## YZn₁₂ (I4/mmm, no. 139)
DFT (r2SCAN) results
a-axis resistivity at 300 K: 13 μΩ·cm
resistivity ρc at T = 300 K: 7.0 μΩ·cm

## beta-molybdenum diboride
DFT (r2SCAN) results
a-axis resistivity at 300 K: 13 μΩ·cm
resistivity ρc at T = 300 K: 6.5 μΩ·cm
experiment: MoB2 (hexagonal, P6/mmm): resistivity = 45 μΩ cm

## Mg2Pt5B (I4mm)
DFT (r2SCAN) results
a-axis resistivity at 300 K: 14 μΩ·cm
resistivity ρc at T = 300 K: 17 μΩ·cm

## Y₃Ni₂Ge₃ (Cmcm, no. 63)
DFT (r2SCAN) results
a-axis resistivity at 300 K: 30 μΩ·cm
ρb(300 K): 56 μΩ·cm
resistivity ρc at T = 300 K: 72 μΩ·cm

## BaMnCuAs₂ (I4̄m2, no. 119)
DFT (PBEsol) results
a-axis resistivity at 300 K: 41 μΩ·cm
resistivity ρc at T = 300 K: 52 μΩ·cm

## LaNi₂P₂ (I4/mmm, no. 139)
DFT (r2SCAN) results
a-axis resistivity at 300 K: 46 μΩ·cm
resistivity ρc at T = 300 K: 34 μΩ·cm
experiment: resistivity = 152 μΩ cm (polycrystal, 300 K, four-probe ac)

## Ti₂AlC (R3̄m, no. 166)
DFT (r2SCAN) results
a-axis resistivity at 300 K: 11 μΩ·cm
resistivity ρc at T = 300 K: 51 μΩ·cm
experiment: Ti2AlC (P63/mmc): resistivity = 22.6 μΩ cm (298 K, electrical conductivity), resistivity = 39 μΩ cm (300 K)

## YZn₃ (Pnma, no. 62)
DFT (r2SCAN) results
a-axis resistivity at 300 K: 33 μΩ·cm
ρb(300 K): 30 μΩ·cm
resistivity ρc at T = 300 K: 51 μΩ·cm

## EuIrSn₂ (Cmcm, no. 63)
DFT (PBEsol) results
a-axis resistivity at 300 K: 18 μΩ·cm
ρb(300 K): 71 μΩ·cm
resistivity ρc at T = 300 K: 46 μΩ·cm

## dimolybdenum carbide (Pnnm, no. 58)
DFT (r2SCAN) results
a-axis resistivity at 300 K: 16 μΩ·cm
ρb(300 K): 28 μΩ·cm
resistivity ρc at T = 300 K: 26 μΩ·cm
experiment: Mo2C (hexagonal, P63/mmc): resistivity = 41 μΩ cm (single crystal, along c, approximate, annealed at 2200 C for 4 h); Mo2C (phase not stated): resistivity = 71 μΩ cm

## LaRhIn₅ (P4/mmm, no. 123)
DFT (r2SCAN) results
a-axis resistivity at 300 K: 12 μΩ·cm
resistivity ρc at T = 300 K: 19 μΩ·cm

## NdAg₂Si₂ (I4/mmm, no. 139)
DFT (r2SCAN) results
a-axis resistivity at 300 K: 12 μΩ·cm
resistivity ρc at T = 300 K: 14 μΩ·cm

## Mo₂CoB₂ (Immm, no. 71)
DFT (r2SCAN) results
a-axis resistivity at 300 K: 21 μΩ·cm
ρb(300 K): 16 μΩ·cm
resistivity ρc at T = 300 K: 28 μΩ·cm

## GdCo₂B₂ (I4/mmm, no. 139)
DFT (PBEsol) results
a-axis resistivity at 300 K: 18 μΩ·cm
resistivity ρc at T = 300 K: 8.9 μΩ·cm

## TiMnAs2 (P-3m1)
DFT (PBEsol) results
a-axis resistivity at 300 K: 41 μΩ·cm
resistivity ρc at T = 300 K: 24 μΩ·cm

## ZrMnP (Pnma, no. 62)
DFT (PBEsol) results
a-axis resistivity at 300 K: 89 μΩ·cm
ρb(300 K): 82 μΩ·cm
resistivity ρc at T = 300 K: 88 μΩ·cm